* tungsten sulfoselenide (C2/m): PBE0@PBE calculated energy gap 2.0 eV [experimental value: WSeS (P3m1): optical gap 1.89 eV (film, 1 layer, 4 K, reflectance contrast and photoluminescence)]
* PbCl2-type thorium(IV) sulfide(001) surface (Pnma), 8.6 Å film: PBEsol calculated energy gap 2.8 eV
* ZrSnS4 (P2/m), isolated sheet, 1 layer: r2SCAN+rVV10 calculated energy gap 0.6 eV
* NbMnN(110) surface (I41md), 4.5 Å film: PBE calculated energy gap 0.0 eV
* ordered Cd0.5Zn0.5Te0.75Se0.25 (R3m): PBE calculated energy gap 0.6 eV
* Na3LiAgCl3Br2 (Imm2): PBE0 calculated energy gap 5.1 eV
* B1 lithium hydride: GW (G0W0 from PBE) calculated energy gap 4.8 eV
* Co3Ag (Pmmn): LDA (VWN) calculated energy gap 0.0 eV
* pyrite-type palladium diselenide(001) surface, 9.5 Å film: PBEsol calculated energy gap 0.0 eV [experimental value: bulk PdSe2 (layered pentagonal, Pbca): band gap 0.5 eV (optical transmission and reflection)]
* nickel, (11-20)-cut slab, about 8 Å thick, with Pd for the outermost Ni: PBE calculated energy gap 0.0 eV
* CuZnO2, (110)-cut slab, about 8 Å thick ({110} on the underlying tetragonal axes): PBEsol (remark: doubtful: the gap is so narrow that the bands may be crossed or inverted) calculated energy gap 0.1 eV
* Cu3Au-type MnPt3: r2SCAN calculated energy gap 0.0 eV